Computed values

crystal  symmetry  case  experiment  functional  remark  result
titanium manganese silicide (Ti₃Mn₂Si₃)  P6₃/mcm  (112̄2) surface  -  DFT (r2SCAN)  -  E_surf 2.05 J m⁻²
yttrium silver nickel oxide (Y₂AgNiO₅)  Pna2₁  -  -  r2SCAN+U  -  atomic volume 13.7 Å³ per atom
Ca₄MgCdNiS₇  R3m  -  -  hybrid DFT (HSE06)  -  calculated Eg^dir 2.66 eV
FeInIrS5  C2/m  -  -  HSE06+D3  -  magnetic moment 0.00 μB/atom
titanium platinum phosphide (Ti₃PtP₂)  Pnma  -  -  r2SCAN+rVV10  the magnetic order is undecided  site magnetic moment (max.) 0.16 Bohr magnetons; saturation magnetic polarisation Js 0.00 T; absolute spin polarisation at the Fermi level 0.00 %; ferromagnetic stabilization energy relative to the lowest competing magnetic order -2 meV per magnetic atom
barium tin carbide (Ba₄SnC₃)  C2/m  -  -  AFQMC on cohesion (with the RPA's size correction)  -  E_coh (AFQMC) 4.42 eV/atom; ratio of the correlation contribution to the total cohesive energy 38 %
Ti-Cu-Al-Sn compound Ti₄Cu₈Al₃Sn  Pm3̄m  -  -  DFT (r2SCAN)  -  compression modulus 146 GPa
chromium titanium nitride (CrTiN₂)  R3̄m  -  -  DFT (PBEsol)  -  calculated band gap 0.00 eV
strontium cobalt selenide (Sr₂CoSe₄)  P2₁/c  -  -  DFT (r2SCAN)  -  atomic volume 26.3 Å³ per atom
cobalt aluminum chromium nitride (CoAlCr₂N₄)  R3̄m  -  -  DFT (r2SCAN)  -  mass density 6.02 g cm⁻³; ΔE vs. competing phases 139 meV per atom; atomisation energy per atom 5.01 eV/atom
Zn3InGaN4  Pm  -  -  DFT (r2SCAN)  -  E_f -0.15 eV/atom
SrYMgZr₂N₅  R3m  -  -  a learned potential, quasi-harmonic to first order, on a structure that the potential relaxed and DFT didn't  -  direction-averaged linear CTE at room temperature (MLIP) 9.2 ppm/K; average coefficient of linear thermal expansion between 300 and 1000 K from a machine-learned interatomic potential 10.4 ppm/K; thermodynamic Grüneisen parameter at room temperature computed with a machine-learned interatomic potential 1.86; MLIP-predicted isochoric thermal pressure coefficient at room temperature 4.63 MPa/K; axial thermal expansivity along a at room temperature using a machine-learned force field 9.0 ppm/K; linear thermal expansion coefficient along the b axis at room temperature from a machine-learned potential 9.0 ppm/K
magnesium nickel titanium nitride (MgNiTi₄N₆)  P2₁/m  (103̄) surface  -  DFT (r2SCAN)  -  work function φ 3.63 eV
CrSn3P4  P-1  -  -  the learned potential PET-OMATPES, at its own relaxed structure and not DFT's  -  MLIP-relaxed volume 20.75 Å³ per atom; MLIP formation energy (MLIP-relaxed structures) -0.105 eV/atom; formation energy with respect to competing phases, with relaxations and energies from the same ML interatomic potential 109 meV per atom
Rh2Si3Bi  Pm  -  -  DFT (r2SCAN)  -  magnetic moment 0.00 μB/atom
strontium vanadium oxide (SrVO₃)  P6₃/mmc  -  SrVO3 (Pm-3m): volume = 11.33 Å³/atom (diffraction)  DFT (r2SCAN)  -  atomic volume 11.7 Å³ per atom
barium lanthanum nickel arsenide (Ba₂La₂NiAs₄)  P2/m  -  -  DFT (r2SCAN)  -  mass density 5.69 g cm⁻³; ΔE vs. competing phases 85 meV per atom; atomisation energy per atom 4.44 eV/atom; density of states at the Fermi level 0.14 per eV per atom
PtGaSi2  C2/m  -  -  DFT (r2SCAN)  -  E_f -0.34 eV/atom
Hf₂Si (dihafnium silicide)  Fddd  -  -  DFT (r2SCAN)  -  shear modulus 106 GPa; Young's modulus E 256 GPa
nickel molybdenum oxide (NiMoO₃)  P1̄  -  -  r2SCAN+U  -  calculated band gap 1.59 eV
nickel hafnium oxide (Ni₂HfO₅)  P2₁/c  -  -  r2SCAN+U  -  mass density 7.29 g cm⁻³; ΔE vs. competing phases 89 meV per atom; density of states at the Fermi level 0.23 per eV per atom
Mo₂SiO₆  P2₁  -  -  DFT (r2SCAN)  -  atomic volume 11.6 Å³ per atom
Lu4Cu2O7  P21/m  -  -  DFT (r2SCAN)  -  atomic volume 14.3 Å³ per atom
scandium manganese carbide (Sc₃MnC₄)  Immm  -  -  DFT (PBEsol)  -  E_f -0.51 eV/atom
Cu3Si3B2  R-3  -  -  DFT (r2SCAN)  -  atomic volume 13.2 Å³ per atom
GaHf2O4  P1  -  -  DFT (r2SCAN)  -  mass density 8.96 g cm⁻³; ΔE vs. competing phases 90 meV per atom; atomisation energy per atom 7.02 eV/atom; density of states at the Fermi level 0.06 per eV per atom
Pt3GeSe5  Cm  -  -  r2SCAN+rVV10  -  atomic volume 20.0 Å³ per atom
zirconium osmium aluminum silicide (Zr₃Os₃AlSi₂)  P6̄2m  -  -  DFT (r2SCAN)  -  E_f -0.83 eV/atom
Pd-Tl-Sn compound Pd₂Tl₂Sn  P3̄m1  nonmagnetic calculation  -  r2SCAN+rVV10  -  E_f -0.23 eV/atom
K₂Nd₂Sb₂O  I4/mmm  -  -  DFT (PBEsol)  -  atomic volume 30.8 Å³ per atom
MgGeN₂ (magnesium germanium nitride)  R3̄m  -  MgGeN2 (Pna21): density = 4.41 g/cm³ (X-ray density, X-ray powder diffraction)  DFT (r2SCAN)  -  mass density 5.51 g cm⁻³; ΔE vs. competing phases 251 meV per atom; atomisation energy per atom 4.28 eV/atom
CrRuO5  C2/c  -  -  HSE06+D3  -  calculated band gap 1.18 eV